Task: estimate the HSE06 result for MgAgZn2Te4 (space group Ama2).
Answer: V/N 31 A^3/atom

Q: What does r²SCAN give for CsAuSe2 (space group P4/mbm) (external pressure of 0.5 GPa)?
A: The calculated band gap is 1.1 eV.

Q: What does HSE06 give for VZnGa2 (space group I-4m2) (uniaxially strained by +2.4% along [001], zero transverse strain)?
A: The calculated band gap is 0.0 eV.

Q: What does PBEsol give for FePd4Zn (space group P4/mmm) (strained +2.4% in shear between [110] and [001]) (remark: not the ground state)?
A: The average distance from each atom to its closest neighbor is 2.559 Å, the minimum distance from Fe to its nearest neighbors is 2.552 Å and the maximum distance from Fe to its first-shell neighbors is 2.797 Å.

Task: estimate the MACE-MPA-0 (machine-learned potential) result for Ta2Mn4FeIr (space group Pm) (remark: not the ground state).
Answer: B0 153 GPa

Q: What does v2-sregTM give for Ca2AuCu4As3 (space group P-4m2) (+2.4% biaxial strain in the (001) plane, other dimensions held)?
A: The DOS near EF (about ±0.2 eV) is 0.328 states/eV per atom.

Q: What does HSE06 give for MgCu4Sn-type MgLuNi4?
A: The calculated band gap is 0.0 eV.

Q: What does HSE06 give for TaTi3V6W2 (space group R-3m) (R-3m-ordered, unlike-pair fraction 50%) (remark: doubtful: it includes the strain energy of another functional's geometry)?
A: The energy difference ΔE with respect to the R3m ordered configuration is -0.179 meV atom⁻¹.

Q: What does r²SCAN give for ZnCuMo2O8 (space group P-1)?
A: The maximum atom-resolved spin moment is 0.650 Bohr magnetons.

Q: What does PET-OMat-S (machine-learned potential) give for Ir8AgAu (space group P2/m)?
A: The E_form is 0.1 eV atom⁻¹.

Task: estimate the PET-MAD-S 1.6 (machine-learned potential) result for Pb5Ge2Sn3 (space group Imm2).
Answer: frequency of the lowest Γ-point optical mode (negative values denote imaginary frequencies) 10.76 cm⁻¹

Q: What does PBEsol give for Mn2Ga5 (space group P4/mbm) (+3.6% biaxial strain in the (110) plane, other dimensions held)?
A: The average distance from each atom to its closest neighbor is 2.627 Å, the minimum distance from Ga to its nearest neighbors is 2.581 Å and the maximum distance from Ga to its first-shell neighbors is 2.896 Å.

Task: estimate the HSE06+D3 result for sulfurous anhydride (space group Aea2) (+1.6% [100] uniaxial strain) (remark: doubtful: two programs disagree under rev-vdW-DF2).
Answer: V/N 19 A^3/atom
In experiments on unstrained SO2 (Aea2), the volume is 18.45 Å³/atom (143 K, diffraction).

Q: What does PET-OMat-S (machine-learned potential) give for CoNi3Al4 (space group P4/mmm)?
A: The E_form is -0.6 eV atom⁻¹.

Task: estimate the MACE-MPA-0 (machine-learned potential) result for SrCoAl2 (space group Cmcm).
Answer: frequency of the lowest Γ-point optical mode (negative values denote imaginary frequencies) 75.38 cm⁻¹

Task: estimate the r²SCAN result for RuCo2Ni2Al5 (space group R3m).
Answer: net spin moment 0.2 μB/atom

Task: estimate the MS0 result for PbZrSn2O7 (space group P21/m) (remark: doubtful: it includes the strain energy of another functional's geometry).
Answer: E_form -2.2 eV atom⁻¹

Q: What does PBEsol give for Ba2OsP2 (space group I4/mmm) (external pressure of 4 GPa) (remark: doubtful: the average over energy may be far from the value at the Fermi level itself, and can even change the other way)?
A: The DOS near EF (about ±0.2 eV) is 0.471 states/eV per atom and the spin polarization around the Fermi energy is -29.10 %.

Task: estimate the LDA result for rubidium tetrachloroaurate(III) (space group P21/c) (remark: doubtful).
Answer: harmonic average of the effective mass of holes over crystal directions 2.174 m₀

Q: What does r²SCAN give for Mo3Rh (space group Pm-3n)?
A: The V/N is 15 A^3/atom.

Q: What does DD-r2SCANH give for caesium bromide (space group Pm-3m) (in the unit cell of TlBr)?
A: The calculated band gap is 6.9 eV.
In the lab, unstrained CsBr (CsCl type, Pm-3m) shows a band gap of 7.3 eV (mostly low-temperature values).

Q: What does HSE06+D3(BJ) give for AmNTe (space group P4/nmm)?
A: The calculated band gap is 0.0 eV.

Task: estimate the LDA result for TaMnPtRh (space group I-4m2).
Answer: net spin moment 0.0 μB/atom

Task: estimate the PET-OMat-S (machine-learned potential) result for InB3N4 (space group Amm2) (remark: without LO-TO splitting).
Answer: highest optical phonon frequency at Γ 1735 cm⁻¹